First-principles data

Rh3Sn [Pm-3m] by r2SCAN meta-GGA => K0 223 GPa
Sc2IrIn8 [P4/mmm] by r2SCAN meta-GGA => K0 77 GPa
beta-ReO2, NSP calculation by r2SCAN meta-GGA => K0 305 GPa
Pd8Zn [I4/mmm] by r2SCAN meta-GGA => K0 181 GPa
Pt6BeHg2 [P-3m1] by r2SCAN meta-GGA => K0 166 GPa
Sc3CoPd2Al3 [P-62m] by r2SCAN meta-GGA => K0 116 GPa
TlMn2Cr2O8 [Cmcm] by r2SCAN+rVV10 => K0 64 GPa
NiZnGe [P4/mbm] by r2SCAN meta-GGA => K0 131 GPa
Pt5SnSi [P4/mmm] by r2SCAN meta-GGA => K0 224 GPa
SrFeCuAs2 [I-4m2] by r2SCAN meta-GGA => K0 64 GPa
YAg2 [I4/mmm] by r2SCAN meta-GGA => K0 83 GPa
YRe2Os2B4 [P-4] by DFT (PBE) => K0 258 GPa
Ni6AlSe2 [I-4m2] by DFT (PBE) => K0 128 GPa
AlTiO3 [R32] by DFT (PBE) => K0 217 GPa
D019 MoRh3 by r2SCAN meta-GGA => K0 297 GPa
SrZnGeH2 [P3m1] by r2SCAN meta-GGA => K0 51 GPa
TaCrGe [P-62m], no spin by r2SCAN meta-GGA => K0 225 GPa
GdRu [Pm-3m] by r2SCAN meta-GGA => K0 116 GPa
HfMn2 [Fd-3m] by DFT (PBE) => K0 192 GPa
RbIn2SbO6 [C2/m] by r2SCAN meta-GGA => K0 53 GPa
TmNiBeSi [Cmc21] by DFT (PBE) => K0 110 GPa
RbBiAl2O6 [C2/m] by r2SCAN+rVV10 => K0 65 GPa
Tb3V2B10 [P6/mmm] by DFT (PBE) => K0 201 GPa
VSiO4 [I41/amd] by r2SCAN meta-GGA => K0 225 GPa
SrNi2AsP [P4/nmm] by r2SCAN meta-GGA => K0 75 GPa
MgCd2S3 [Immm] by r2SCAN+rVV10 => K0 84 GPa
LiCuTe [F-43m] by r2SCAN meta-GGA => K0 49 GPa
ZrTaNi2Be2 [P-62m] by r2SCAN meta-GGA => K0 168 GPa
CaPdF4 [I4/mcm], NSP calculation by r2SCAN+rVV10 => K0 91 GPa
PdPtCuZn [I4/mmm] by r2SCAN+rVV10 => K0 197 GPa
K2PtP2 [Cmcm] by r2SCAN meta-GGA => K0 25 GPa
AlF3 [Im-3] by r2SCAN meta-GGA => K0 54 GPa [experiment: AlF3 (R-3c): bulk modulus = 53.06 GPa (powder, 295 K, diamond-anvil X-ray diffraction)]